First-principles data

- α-aluminium hydride, -1% uniaxial strain along [0001]: GW (G0W0@PBE) computed energy gap 4.3 eV [experiment: unstrained AlH3 (R-3c): optical gap 3.72 eV (powder, UV-vis diffuse reflectance absorption edge)]
- ordered Hf0.5Zr0.5O2 [P-4m2], -1% biaxial strain in the (001) plane: DFT (PBEsol) strain perpendicular to the (001) plane 0.451 %
- Cs2TaNbO6 [P4/mmm]: PBE0@PBE computed Eg^dir 3.763 eV
- Ba4PdO6 [R-3c], +1.6% biaxial strain in the (10-10) plane: r2SCAN meta-GGA cell length c 12.91 Å, ρ_calc 6.391 g cm⁻³, mean nearest-neighbour distance 2.320 Å, smallest first-neighbour distance of barium 2.632 Å, longest Ba bond length in the first coordination shell 2.972 Å, strain perpendicular to the (10-10) plane -1.283 %
- ordered Mg0.625Zn0.375O [R3m], -0.75% biaxial strain in the (0001) plane: rigid-ion Morse (force field) mean atomic volume 9 Å^3/atom
- MgCd2CoO4 [P3m1]: r2SCAN meta-GGA (remark: not the ground state) ρ_calc 5.536 g cm⁻³, mean nearest-neighbour distance 2.035 Å, lattice parameter a 3.405 Å, cell length c 11.12 Å, average of the 4 shortest interatomic distances from the Co site 2.008 Å
- TiZnGa2 [P4/mmm]: DFT (PBE) lattice parameter a 3.971 Å, cell length c 3.887 Å, ρ_calc 6.844 g cm⁻³, mean nearest-neighbour distance 2.779 Å, smallest first-neighbour distance of titanium 2.779 Å, longest Ti bond length in the first coordination shell 2.808 Å
- YAgSTe [Pmm2], on the lattice of ScAgSTe: DFT (PBEsol) (remark: doubtful) electron band mass 0.44 m₀